## SiGe3 (P-6m2), +2% uniaxial strain along [1-100]
GFN1-xTB (tight binding) results
remark: without LO-TO splitting
highest zone-center phonon: 366 cm⁻¹

## B2 ruthenium aluminide, uniaxial [001] strain of -1.5%
PET-OMAD-S (machine-learned potential) results
remark: without LO-TO splitting
highest zone-center phonon: 321 cm⁻¹

## PtHf4Si3 (Pm)
MACE-MPA-0 (machine-learned potential) results
remark: without LO-TO splitting
highest zone-center phonon: 345 cm⁻¹

## antimony telluride (R-3m), under biaxial strain of -0.5% in the (0001) plane
PET-MAD-S 1.6+D3(BJ) (machine-learned potential) results
remark: without LO-TO splitting
highest zone-center phonon: 181 cm⁻¹
experiment: unstrained Sb2Te3 (R-3m): highest zone-centre phonon = 166.4 cm⁻¹ (Raman)

## rock salt indium nitride
SevenNet-l3i5 (machine-learned potential) results
remark: without LO-TO splitting
highest zone-center phonon: 263 cm⁻¹
experiment: InN (F-43m): highest zone-centre phonon = 457 cm⁻¹ (film, Raman scattering)

## FeSi-type osmium monosilicide (P213)
PBEsol results
remark: without LO-TO splitting
highest zone-center phonon: 478 cm⁻¹

## HfSiCSn (Pmm2)
PBE results
remark: without LO-TO splitting
highest zone-center phonon: 799 cm⁻¹

## Pb3Cs4GeBr12 (Im-3m)
MACE-MPA-0 (machine-learned potential) results
remark: without LO-TO splitting
highest zone-center phonon: 182 cm⁻¹

## ReVTa (Imma)
PET-OMAD-S (machine-learned potential) results
remark: without LO-TO splitting
highest zone-center phonon: 394 cm⁻¹

## coloradoite (mercury telluride)
CHGNet 0.3.0+D3(BJ) (machine-learned potential) results
remark: without LO-TO splitting
highest zone-center phonon: 71 cm⁻¹
experiment: HgTe (zinc blende, F-43m): highest zone-centre phonon = 116 cm⁻¹ (film, 1.5 K, resonant Raman scattering)

## ordered MgSe0.25Te0.75 (P3m1)
PBE results
remark: without LO-TO splitting
highest zone-center phonon: 293 cm⁻¹

## PbCdLi2 (Fm-3m), lattice fixed to that of Li2MgPb
revPBE results
remark: without LO-TO splitting
highest zone-center phonon: 266 cm⁻¹

## NbSe2, sheet, -2.4% biaxial strain in its plane
PBEsol results
remark: without LO-TO splitting
highest zone-center phonon: 306 cm⁻¹

## rock salt cesium fluoride (Fm-3m), biaxially strained by +3% in the (001) plane, cell otherwise fixed
r²SCAN results
remark: without LO-TO splitting
highest zone-center phonon: 128 cm⁻¹
experiment: CsF (Fm-3m): highest zone-centre phonon = 127 cm⁻¹ (film, far-infrared transmission)

## GaBPSb (P3m1), under biaxial strain of -0.8% in the (10-10) plane
LDA results
remark: without LO-TO splitting
highest zone-center phonon: 689 cm⁻¹

## ordered In0.5Ga0.5As0.875Sb0.125 (Amm2)
PET-OMat-S (machine-learned potential) results
remark: without LO-TO splitting
highest zone-center phonon: 236 cm⁻¹